1. chalcopyrite copper gallium diselenide (space group I-42d, #122), -0.5% biaxial strain in the (100) plane: r2SCAN volume 21.7 Å³ per atom; vs measured: unstrained CuGaSe2 (I-42d): volume = 21.76 Å³/atom (293 K, diffraction)
2. TiMo3 (space group P4/nmm, #129): LDA volume 15.0 Å³ per atom
3. WMnMoAl (space group F-43m, #216): SCAN volume 14.6 Å³ per atom
4. SrCu2Te2 (space group I4/mmm, #139), +2.4% uniaxial strain along [100]: PBEsol volume 23.8 Å³ per atom